{"compound": "Fe₆Sn₂₃", "space_group": "No. 225", "method": "DFT (r2SCAN)", "ρ [g/cc]": 7.62, "formation energy with respect to competing phases [meV/atom]": 239, "cohesive energy [eV atom⁻¹]": 3.31, "total density of states (TDOS) at EF [per eV per atom]": 0.55}
{"compound": "skutterudite Ge₃Ir₂Se₃(101̄1) surface", "system": "alternative termination", "method": "DFT (r2SCAN)", "remark": "may be polar", "surface formation energy [J/m²]": 1.0}
{"compound": "Th₃Mn", "space_group": "No. 63", "method": "DFT (r2SCAN)", "E_f [eV atom⁻¹]": 0.1}
{"compound": "Mg₂HgZn₂Se₅", "space_group": "No. 36", "method": "r2SCAN+rVV10", "E_f [eV atom⁻¹]": -0.9}
{"compound": "Tm6Cu16Al7", "space_group": "Fm-3m", "system": "(111) surface", "method": "DFT (r2SCAN)", "surface formation energy [J/m²]": 1.6}
{"compound": "Zn₂TaN₃", "space_group": "No. 36", "method": "the Bethe-Salpeter equation for an X-ray absorption spectrum (on r2SCAN's bands)", "remark": "at one of N's 2 sites", "σ_abs at the first N K-edge XAS peak (BSE) [Mb]": 1.98}
{"compound": "Bi2O2(TeO3)", "space_group": "Aem2", "method": "PBE0", "magnetization M [μ_B/atom]": 0.0}
{"compound": "orthorhombic Ca2Si", "space_group": "Pnma", "method": "r2SCAN+rVV10 with independent particles and HSE06's gap", "polarization anisotropy of the absorption onset [eV]": 0.50, "electronic contribution to the relative permittivity at the independent-particle level": 12.77, "photovoltaic efficiency limit for an absorber thickness of 500 nm [%]": 15.7, "absorption coefficient at 589 nm [per μm]": 49.58}
{"compound": "GaTi₃N₂(101̄0) surface", "space_group": "No. 194", "method": "DFT (r2SCAN)", "surface formation energy [J/m²]": 1.7}
{"compound": "SrCd2P2", "space_group": "P-3m1", "method": "hybrid DFT (HSE06)", "theoretical minimum direct band gap [eV]": 1.48, "theoretical band gap including spin-orbit coupling [eV]": 1.46, "ρ [g/cc]": 5.18, "formation energy with respect to competing phases [meV/atom]": -93, "lab value": "band gap 1.29 eV (a direct gap, at 298 K, by photoluminescence, on a powder)"}
{"compound": "trirutile magnesium antimonate(1 0 0) surface", "method": "DFT (r2SCAN)", "surface formation energy [J/m²]": 1.5}
{"compound": "V2BC", "space_group": "Cmcm", "system": "(101) surface", "method": "DFT (r2SCAN)", "surface formation energy [J/m²]": 2.4}
{"compound": "La2S3", "space_group": "P21/m", "system": "(30-1) surface", "method": "DFT (r2SCAN)", "E_vac − E_VBM [eV]": 5.9}
{"compound": "La₂SnTe", "space_group": "No. 141", "system": "temperature: 300, grain: 20", "method": "Boltzmann equation in the hybrid HSE06", "remark": "without scattering by electrons; metallic, and in good metals electrons carry most of the heat; the lattice part leaves out scattering by electrons, so may be too high", "mean phonon thermal conductivity at 300 K from Boltzmann transport with the HSE06 hybrid functional [W/mK]": 18.25, "lattice thermal conductivity along the least conductive direction at 300 K (BTE, HSE06) [W/mK]": 14.67, "highest-to-lowest directional ratio of lattice thermal conductivity κl at 300 K obtained by solving the BTE with HSE06": 1.37, "κl,avg (HSE06, T = 300 K, grain size 20 nm) [W/mK]": 5.26}
{"compound": "Fe₅Al₄Si", "space_group": "No. 166", "method": "revTPSS", "ρ [g/cc]": 6.18, "total density of states (TDOS) at EF [per eV per atom]": 0.84}
{"compound": "Zn₂PN₃", "space_group": "No. 36", "method": "r2SCAN with independent particles and HSE06's gap, at 589 nm", "birefringence at 589 nm (if below the direct band gap)": 0.006, "refractive index n at 589 nm (below the direct band gap)": 2.18}
{"compound": "In₅SnSb₃Te", "space_group": "No. 1", "system": "temperature: 300", "method": "Boltzmann equation in the hybrid HSE06", "mean relative phonon linewidth at 300 K (BTE, HSE06) [%]": 1.22, "relative coherence contribution to the lattice thermal conductivity at 300 K (BTE, HSE06) [%]": 1.67}
{"compound": "ZrCoSn", "space_group": "No. 189", "method": "DFT (r2SCAN)", "ρ [g/cc]": 8.44, "formation energy with respect to competing phases [meV/atom]": 20, "cohesive energy [eV atom⁻¹]": 5.00, "total density of states (TDOS) at EF [per eV per atom]": 0.22}
{"compound": "Lu2TeS2", "space_group": "Immm", "method": "HSE06+D3", "volume per atom [Å^3/atom]": 27}
{"compound": "ScNiCu(1 0 1) surface", "space_group": "No. 62", "system": "without spin polarization", "method": "DFT (r2SCAN)", "surface formation energy [J/m²]": 1.7}
{"compound": "DyFe₅B₂", "space_group": "No. 71", "method": "DFT (r2SCAN)", "ρ [g/cc]": 8.21, "formation energy with respect to competing phases [meV/atom]": 24, "total density of states (TDOS) at EF [per eV per atom]": 0.37}
{"compound": "Be₅Te₃Se₂", "space_group": "No. 5", "system": "temperature: 600, bands: hse06, carriers: holes, doping: 19", "method": "strained cells' levels (r2SCAN, without spin-orbit coupling)", "hole deformation potential [eV]": 1.9}
{"compound": "NiSnBr6", "space_group": "P-31c", "method": "HSE06 with spin-orbit coupling where it matters, at 300 K", "remark": "without spin-orbit coupling", "n-type DOS effective mass md* at the HSE06 level [mₑ]": 1.07}
{"compound": "PbTi₂SnO₆", "space_group": "No. 38", "method": "DFT (r2SCAN)", "ρ [g/cc]": 6.40, "cohesive energy [eV atom⁻¹]": 5.76}
{"compound": "RhTh₃Te₂", "space_group": "No. 123", "method": "r2SCAN+rVV10", "remark": "the magnetic order is undecided", "largest local moment [μ_B]": 0.23, "volume magnetization μ0M [T]": 0.09, "magnitude of the spin polarisation of the Fermi-level density of states [%]": 16, "FM stabilisation energy against the most favourable competing order [meV per magnetic atom]": 1}
{"compound": "CaMg₁₄MnO₁₆", "space_group": "No. 123", "method": "r2SCAN+U", "magnetization M [μ_B/atom]": 0.0}
{"compound": "Ag2CdSiSeS3", "space_group": "Cm", "method": "DFT (r2SCAN)", "incompressibility [GPa]": 59}
{"compound": "fluorite-type cobalt disilicide", "space_group": "No. 225", "method": "phonons alone in r2SCAN, at 300 K", "electron mean free path at 300 K [nm]": 11.0, "electron-phonon resistivity ρe-ph at T = 300 K [micro-ohm cm]": 9.01, "lab value": "resistivity 17.2 μΩ cm (single crystal, 298 K, high residual resistivity from defects)"}
{"compound": "YNbNi₂Sn₂", "space_group": "No. 160", "method": "DFT (r2SCAN)", "modulus of rigidity (G) [GPa]": 70, "E-modulus [GPa]": 173}
{"compound": "BeZnGe₂As₄", "space_group": "No. 121", "system": "temperature: 750, mass of: As, mass: 45.8", "method": "Boltzmann equation in r2SCAN+rVV10, with As's mass set to 45.8", "remark": "without scattering by electrons", "phonon thermal conductivity along the b axis at T = 750 K from r²SCAN Boltzmann transport calculations with the mass of one atomic species modified [W/mK]": 11.29, "κL along c at 750 K (r2SCAN BTE, mass of one atomic species changed) [W/mK]": 8.84}
{"compound": "chalcopyrite cadmium germanium diphosphide", "space_group": "No. 122", "method": "Boltzmann equation in r2SCAN", "coherence fraction κC/(κP + κC) at 300 K from r2SCAN BTE calculations [%]": 0.97, "anisotropy factor κ_lat(max)/κ_lat(min) at T = 300 K from the BTE with the r2SCAN meta-GGA": 1.00, "lowest principal lattice thermal conductivity at 300 K from the phonon Boltzmann equation with r2SCAN force constants [W/mK]": 13.97, "average relative linewidth ⟨Γ/ω⟩ at 300 K from the r2SCAN phonon Boltzmann equation [%]": 0.68, "r²SCAN-calculated mean κph at 300 K [W/mK]": 14.0, "lab value": "thermal conductivity 0.11 W/(cm K) (polycrystal, 298.2 K, n-type, stoichiometric)"}
{"compound": "dicalcium cuprate", "space_group": "No. 71", "method": "harmonic phonons in HSE06 (with PBEsol+U's Born charges)", "average phonon frequency (HSE06) [cm-1]": 301, "HSE06 zero-point energy [meV/atom]": 56.0, "minimum phonon frequency over cell-doubling q-points from HSE06 (negative values denote imaginary frequencies) [cm-1]": 82, "highest phonon wavenumber from the HSE06 hybrid functional [cm-1]": 715, "1D u_rms (O, 0 K, HSE06) [Å]": 0.0588, "HSE06 mean force constant of O [N/m]": 155}